Calculated properties

SiGe2N4 [No. 160] by DFT-PBE => ΔEf -0.19 eV per atom
Ta2Nb2WC5 [No. 166], -2% biaxial strain in the (0001) plane by PET-MAD-S 1.6 (machine-learned potential) => cell volume per atom 10.8 Å3/atom
Sr2SnTiO6 [Fm-3m], at 15 GPa by DFT-PBE (remark: doubtful) => electron effective mass 3.06 mₑ
ScAl5N6 [No. 12] by GW (G₀W₀@PBE) => calculated smallest direct gap 4.922 eV
ordered In0.25Ga0.5Al0.25P [No. 6] by DFT-PBE => cell volume per atom 22.2 Å3/atom
NiAl [R-3m] by DFT-PBE => ΔEf -0.42 eV per atom; vs lab value: NiAl (CsCl type, Pm-3m): formation enthalpy = -28.3 kcal/mol, or -0.614 eV/atom (298 K)
TiCoSi [No. 62] by DFT (LDA) => cell volume per atom 12.4 Å3/atom
AuInAl [No. 216] by SevenNet-0 (machine-learned potential) => lowest optical phonon frequency at Γ (imaginary shown as negative) 118.2 cm-1
β-quartz GeO2, at 12 GPa by GLLB-SC => electron effective mass 0.46 mₑ
ScTlSe2 [No. 166], -3.6% uniaxial strain along [0001], other dimensions held by DFT-PBEsol (remark: without LO-TO splitting) => highest Γ-point phonon frequency 268 cm-1
GeSb2S2Te2 [No. 160], +3% biaxial strain in the (0001) plane by DFT (LDA) (remark: doubtful) => harmonic average of the effective mass of holes over crystal directions 0.275 mₑ
Cs2LiSbCl6 [P4/mmm], P4/mmm order with 67% unlike pairs by PET-OMat-S+D3(BJ) (machine-learned potential) => cell volume per atom 29.2 Å3/atom
NbSnS4 [No. 164] by r2SCAN+D3(BJ) => electronic density of states near the Fermi level (within about 0.2 eV) 0.372 states/eV per atom
PdNi3Si4 [No. 6], +2.4% uniaxial strain along [001] by SevenNet-l3i5 (machine-learned potential) => energy difference ΔE with respect to the unstrained lattice 1.935 meV per atom, uniaxial tensile stress (negative in compression) 2.050 GPa
ordered PbS0.5Se0.5 [No. 59], at 1.5 GPa by rVV10 => lowest optical phonon frequency at Γ (imaginary shown as negative) 26.87 cm-1
baddeleyite-type TiO2 [No. 14], at 12 GPa by DFT-PBEsol => cell volume per atom 9.0 Å3/atom; vs lab value: TiO2 (P21/c) at ambient pressure: volume = 8.68 Å³/atom (diffraction)
ordered ScIn0.5Ga0.5O3 [No. 146], +1.5% biaxial strain in the (0001) plane, other dimensions held by DFT-PBEsol (remark: doubtful) => harmonic average of the effective mass of holes over crystal directions 2.406 mₑ
rutile MgF2, -1.2% biaxial strain in the (001) plane by r2SCAN+D3(BJ) (remark: without LO-TO splitting) => highest Γ-point phonon frequency 541 cm-1; vs lab value: unstrained MgF2 (rutile, P42/mnm): highest zone-centre phonon = 511.2 cm⁻¹ (single crystal, 300 K, Raman spectroscopy)
CaZrPd4P4 [C2/m] by DFT-r2SCAN => ΔEf -0.82 eV per atom
In4P3As [R-3m], -1.6% biaxial strain in the (10-10) plane by GFN1-xTB (tight binding) => cell volume per atom 19.6 Å3/atom
BN, sheet, -0.75% biaxial strain in its plane by non-SCC DFTB+LJ (tight binding) => calculated smallest direct gap 3.946 eV
AlSb [No. 216] by DFT-r2SCAN => harmonic average of the effective mass of holes over crystal directions 0.198 mₑ, melting point 1394 K; vs lab value: hole mass = 0.4 m_e (zincblende, 300 K), melting point = 1330 K (sphalerite)
CdZnO2 [Cm], Cm order with 44% unlike pairs by LAK (remark: doubtful: it includes the strain energy of another functional's geometry) => energy relative to the Cm ordering with 61% unlike pairs 26.16 meV per atom
IrMoO4 [No. 65] by PW91 (remark: not the ground state) => calculated electronic band gap 0.00 eV
ordered LiTa0.5Nb0.5O3 [No. 146], -1.5% biaxial strain in the (11-20) plane by HSE06@PBE => calculated electronic band gap 5.49 eV
KInS2 [No. 166] by SevenNet-0 (machine-learned potential) => cell volume per atom 24.8 Å3/atom; vs lab value: KInS2 (C2/c): volume = 27.91 Å³/atom (diffraction)
TaNb2Ru9 [P4/mmm] by DFT-PBE => electronic density of states near the Fermi level (within about 0.4 eV) 1.124 states/eV per atom
Rb3Sr [Pm-3m] by MACE-MPA-0 (machine-learned potential) => ΔEf 0.12 eV per atom
Co3NiSi8 [No. 65] by DFT-PBE => a 7.584 angstrom, unit cell dimension b 10.75 angstrom, cell parameter along the c axis 3.796 angstrom, ρ_calc 4.939 g/cc, average nearest-neighbor distance 2.313 angstrom, shortest Si nearest-neighbour distance 2.307 angstrom
InGaAl2N4 [P3m1], +2% biaxial strain in the (0001) plane by DFT-PBE => electron effective mass 0.18 mₑ
CuAu-ordered Ga0.5Al0.5As, +2% uniaxial strain along [001], other dimensions held by DFT (LDA) => average nearest-neighbor distance 2.453 angstrom, shortest Al nearest-neighbour distance 2.456 angstrom, maximum first-shell Al–neighbour separation r_max 2.456 angstrom
Sn5SeTe4 [I4/mmm] by rev-vdW-DF2 (remark: without LO-TO splitting) => highest Γ-point phonon frequency 125 cm-1